Simulation summary

At the r²SCAN level, α-MnSe (remark: not the ground state) shows a largest on-site spin moment of 4.646 μB.
According to LDA+U, VGaF$_{6}$ (space group R-3, #148) (+0.75% biaxial strain in the (0001) plane) has a magnetic moment of 0.2 μB/atom.
At the WC level, YNiHgGe2 (space group I-4m2) shows an average volume per atom of 18 Å³/atom.
Experiment gives Ga0.25Al0.75N (alloy, wurtzite, P63mc) a band gap of 5.25 eV (film, 300 K, deep-UV photoluminescence). According to PBEsol+D3(BJ), ordered Ga$_{0.25}$Al$_{0.75}$N (space group P-4m2, #115) (-1.2% biaxial strain in the (001) plane) has a calculated E$_{g}$ of 3.1 eV.
At the r2SCAN+SOC level, CrSi$_{2}$ (space group P4/mmm, #123) (remark: not the ground state) shows a magnetic moment of 0.6 μB/atom.
At the r²SCAN level, ilmenite-type ZnMnO$_{3}$ shows a lowest ω$_{opt}$(Γ) (< 0 if imaginary) of 140.3 cm⁻¹.
According to r²SCAN, Mg3Cu2 (space group P-3m1) has a calculated E$_{g}$ of 0.0 eV.
At the SevenNet-l3i5 (machine-learned potential) level, ScPOTeSe2 (space group P1) shows a B$_{0}$ of 20 GPa.